CuGaF4 (space group P-43m), at 4 GPa by rev-vdW-DF2 → volume 14.0 Å³ per atom
Al$_{2}$Fe$_{6}$N (space group P4/mmm) by PET-OMat-S (machine-learned potential) → volume 11.1 Å³ per atom
CrS (space group P6$_{3}$/mmc) by DFT-PBEsol (remark: not the ground state) → volume 13.4 Å³ per atom [measured: volume 14.81 Å³/atom (diffraction)]
Al$_{6}$CuAg$_{3}$ (space group P3m1) by MACE-MPA-0 (machine-learned potential) → volume 17.5 Å³ per atom
Ga$_{2}$CuFe (space group P4/mmm) by DFT (LDA) (remark: doubtful: it relaxed to a cell whose proportions differ from the given one's by over 8%) → volume 11.9 Å³ per atom
AlIn$_{5}$P$_{5}$Sb (space group Pmm2), under uniaxial strain of -1% in the [100] direction by MACE-MPA-0 (machine-learned potential) → volume 26.8 Å³ per atom
AlIn$_{3}$NAs$_{3}$ (space group P3m1) by GFN1-xTB (tight binding) → volume 22.7 Å³ per atom
VCrRbCl$_{6}$ (space group P-31c) by DFT-r2SCAN → volume 28.1 Å³ per atom
C4H16Cl4FeN2 (space group P21/c), at 1.5 GPa by r²SCAN+rVV10 → volume 10.0 Å³ per atom [measured: C4H16Cl4FeN2 (P21/c) at ambient pressure: volume 11.92 Å³/atom (173 K, diffraction)]
Nb$_{3}$RuC$_{2}$N$_{2}$ (space group P3m1) by DFT-r2SCAN → volume 10.9 Å³ per atom
W2B (space group I4/mcm), at 6 GPa by HISS+SOC → volume 11.9 Å³ per atom [measured: W2B (I4/mcm) at ambient pressure: volume 12.26 Å³/atom (diffraction)]
AgPdB$_{2}$F$_{8}$ (space group P-3m1) by DFT-r2SCAN → volume 14.2 Å³ per atom
CsO2Cl (space group Cmcm), -3% biaxial strain in the (100) plane by DFT-HSE06 → volume 23.4 Å³ per atom
baddeleyite TiO$_{2}$ by r²SCAN+D3(BJ) → volume 9.6 Å³ per atom [measured: volume 8.68 Å³/atom (diffraction)]
TiHfCa$_{2}$O$_{6}$ (space group I4/m) by optB88-vdW → volume 12.2 Å³ per atom
NiSrH$_{6}$ (space group R-3m) by MACE-MPA-0+D3(BJ) (machine-learned potential) → volume 9.1 Å³ per atom
MoCo4Ga3 (space group P4/mmm) by DFT-r2SCAN → volume 11.8 Å³ per atom
Si$_{4}$AsN$_{3}$O$_{2}$ (space group P1), P1 atomic arrangement with 46% mixed pairs by MACE-MPA-0 (machine-learned potential) → volume 14.1 Å³ per atom
Au4Si2TeSe5 (space group Cm) by DFT-r2SCAN → volume 26.8 Å³ per atom
LaCoPtSi2 (space group P4/nmm) by DFT-HSE06 → volume 17.1 Å³ per atom
Ag$_{2}$Ge$_{4}$O$_{9}$ (space group Pca2$_{1}$) by DFT-PBEsol → volume 12.2 Å³ per atom
Al$_{6}$N$_{2}$P$_{3}$As (space group P3m1), at 4 GPa by DFT-PBEsol → volume 16.6 Å³ per atom
Nb4Ag (space group I4/m) by SevenNet-l3i5 (machine-learned potential) → volume 18.3 Å³ per atom
α-PbO2-type SnO2 (space group Pbcn) by r²SCAN+rVV10 → volume 11.8 Å³ per atom [measured: SnO2 (P42/mnm): volume 11.91 Å³/atom (diffraction)]